{"formula": "CrBr2", "sg": "P-1", "case": "+0.5% biaxial strain in the (001) plane", "xc": "PBE+D3(BJ)", "magnetic moment per atom [μB/atom]": 0.00}
{"formula": "barium hexafluorogermanate (BaGeF6)", "sg": "R-3m", "case": "+1.6% biaxial strain in the (0001) plane", "xc": "TPSS", "strain energy per atom [meV atom⁻¹]": -1.306, "mean in-plane stress σ_∥ (positive = tensile) [GPa]": 1.473}
{"formula": "CuAl2-type dimolybdenum boride", "case": "-2% biaxial strain in the (001) plane", "measured": "unstrained Mo2B (I4/mcm): volume 12.15 Å³/atom (diffraction)", "xc": "MACE-MPA-0 (machine-learned potential)", "volume per atom [Å³/atom]": 11.8}
{"formula": "CdAg7", "sg": "Cmmm", "case": "+2% biaxial strain in the (010) plane, other dimensions held", "xc": "PBEsol", "DOS within ~0.2 eV of E_F [states/eV per atom]": 0.272, "mean in-plane stress σ_∥ (positive = tensile) [GPa]": 4.339}